| Compound | Symmetry | Functional | Lattice constant a [Å] | Lattice constant c [Å] | observed |
|---|---|---|---|---|---|
| Ba2OTe | P4/nmm | r2SCAN | 5.070 | 10.06 | a = 5.034, c = 9.944 Å (single crystal, 200 K, single-crystal X-ray diffraction) |